DFT results

Compound; Symmetry; Case; Method; Calculated bandgap [eV]; experimental value
KO; P6_3/mmc; -; PBE0@PBE; 5.09; -
3C-SiC; F-43m; at 10 GPa; HSE06@PBE; 2.26; SiC (3C, F-43m) at ambient pressure: band gap = 2.39 eV
B3N2As; I-4m2; -; GGA-PBE; 0.70; -
3C-GaP; -; -2.4% biaxial strain in the (001) plane; GW (G0W0@PBE); 1.80; GaP (F-43m): band gap = 2.24 eV (p-type)
LiZnP; F-43m; -; GGA-PBEsol; 1.15; band gap = 2.04 eV (half-Heusler)
fcc Ir; -; at 4 GPa; r²SCAN; 0.00; Ir (fcc, Fm-3m) at ambient pressure: band gap = 0 eV (a metal, no gap)
ZnGeN2; R-3m; -2.4% biaxial strain in the (0001) plane; mBJ; 2.56; unstrained ZnGeN2 (beta-NaFeO2-type orthorhombic, Pna21): band gap = 3.4 eV (powder, UV-vis diffuse reflectance)
tetragonal rutile SnO2; -; -; HSE06@PBE; 2.75; band gap = 3.7 eV (rutile)
Si2N2O; Cmc21; at 12 GPa; HSE06@PBE; 7.13; -
zinc-blende ZnO; -; -1% uniaxial strain along [001]; GLLB-SC; 2.16; unstrained ZnO (zinc blende, F-43m): band gap = 3.27 eV
TaAl; P-3m1; -; PBE+SOC; 0.00; TaAl (phase not stated): band gap = 0 eV (metallic, no gap)
wurtzite GaN; P6_3mc; -; HSE06@PBE; 3.20; band gap = 3.5 eV (wurtzite)
zinc-blende CdS; -; -; HSE06@PBE; 2.02; band gap = 2.42 eV (sphalerite, 298 K)
SiO2; I4_1/amd; -; PW91; 6.12; SiO2 (phase not stated): band gap = 9.0 eV (indirect)
antiperovskite Ni3CdC; Pm-3m; -; LDA; 0.00; band gap = 0 eV (cubic anti-perovskite, a metal, no gap)
Cd3SnTe4; P4/mmm; -; PBE+SOC; 0.00; -
MgZnO2; P-6m2; +1% uniaxial strain along [1-100]; HSE06@PBE; 2.99; MgZnO2 (alloy, P63mc): band gap = 4.5 eV (film)
CdZnO2; I4_1/amd; on the lattice of MgZnO2; GGA-PBEsol; 0.17; -
zinc-blende AlP; F-43m; +2.4% shear strain between [110] and [001]; PBEsol+D3(BJ); 1.28; unstrained AlP (zincblende, F-43m): band gap = 2.45 eV (298 K, indirect)
PtS; P4_2/mmc; -; GGA-PBE; 0.56; band gap = 0.64 eV (tetragonal, B17, polycrystal, thermal gap, p-type)
Au; Fm-3m; +1% biaxial strain in the (001) plane; r²SCAN; 0.00; unstrained Au (Fm-3m): band gap = 0 eV (a metal, no gap)
CdZnS2; R3m; -; HSE06@PBE; 2.37; -
c-BN; -; -3% biaxial strain in the (001) plane; GW (G0W0@PBE); 5.69; unstrained BN (zincblende, F-43m): band gap = 6.36 eV (298 K)
Rb4I3F; Pm-3m; -; LDA; 3.70; -